With r2SCAN, we obtain for the lanthanum scandium silicide LaSc₃Si₃ (space group P6₃/mmc) a ρ of 3.90 g cm⁻³, an E_hull (compound itself excluded from the hull) of 258 meV per atom, a cohesive energy of 4.86 eV atom⁻¹ and a D(E_F) of 0.29 per eV per atom.
With r2SCAN, we obtain for LiK₂RbGe₂Si₂ (space group Pnma) a net magnetic moment μ of 0.00 μ_B/atom.
With r2SCAN, we obtain for the yttrium molybdenum nitride Y₂MoN₄ (space group Fd3̄m) a net magnetic moment μ of 0.00 μ_B/atom.
Calculations on FeBF₅ (space group C2/c) with the RPA on the spins' coupling (on r2SCAN+U's orbitals) yield a RPA ferromagnetic stabilization energy of -13 meV per magnetic atom and a J_RPA for the M–X–M superexchange path of -6.7 meV.
With r2SCAN+rVV10, we obtain for C5N (space group R-3c) a volume per atom of 9.5 A^3/atom.
With r2SCAN, we obtain for Ta2Fe3Co (space group P63/mmc) a ρ of 12.20 g cm⁻³, an E_hull (compound itself excluded from the hull) of 44 meV per atom, a cohesive energy of 5.87 eV atom⁻¹ and a D(E_F) of 1.00 per eV per atom.
Calculations on Cs2Cd3S6 (space group C2/c) (start: HSE06) with G0W0@HSE06 yield a minimum direct G0W0 band gap (HSE06 starting point) of 3.64 eV and a difference between the lowest direct and fundamental band gaps (E_dir − E_g) from G₀W₀ on top of HSE06 of 0.01 eV.
Calculations on NbF (niobium monofluoride) (space group P3₁) with r2SCAN yield a heat of formation of -1.95 eV atom⁻¹.
With r2SCAN+rVV10, we obtain for PtOF2 (space group C2/m) a ρ of 8.56 g cm⁻³, an E_hull (compound itself excluded from the hull) of 43 meV per atom and a cohesive energy of 3.81 eV atom⁻¹.
With r2SCAN, we obtain for the ordered CrTe₀.₅Se₀.₅(101̄2) surface (space group P6̄m2) a specific surface energy of 0.50 J/m^2.
Calculations on the barium chromium molybdenum telluride BaCrMoTe₄ (space group P1) with r2SCAN (remark: the magnetic order is undecided) yield a net magnetic moment μ of 0.46 μ_B/atom.
With r2SCAN, we obtain for the (0001) surface of thallium iridium oxide Tl₆IrO₁₂ (space group R3̄) a vacuum work function of 6.17 eV.
Calculations on the strontium magnesium sulfide Sr₂Mg₃S₅ (space group Pnnm) with r2SCAN yield a volume per atom of 24.3 A^3/atom.
With r2SCAN, we obtain for B₄C (boron carbide) (space group Cc) a compression modulus of 246 GPa. Measurements on B4C (R-3m) find a bulk modulus of 247 GPa.
Calculations on CrSnF7 (space group C2221) with r2SCAN+U+rVV10 yield a ρ of 4.79 g cm⁻³ and an E_hull (compound itself excluded from the hull) of 38 meV per atom.
With HSE06, we obtain for ZrO₂ (zirconium dioxide) (space group C2/c) a calculated min. direct gap of 5.77 eV and a calculated band gap in the presence of spin-orbit coupling of 5.77 eV. In experiments on ZrO2 (monoclinic, P21/c), the smallest direct gap is 5.3 eV (electron energy loss spectroscopy). In experiments on ZrO2 (phase not stated), the band gap is 5.8 eV (gate oxide).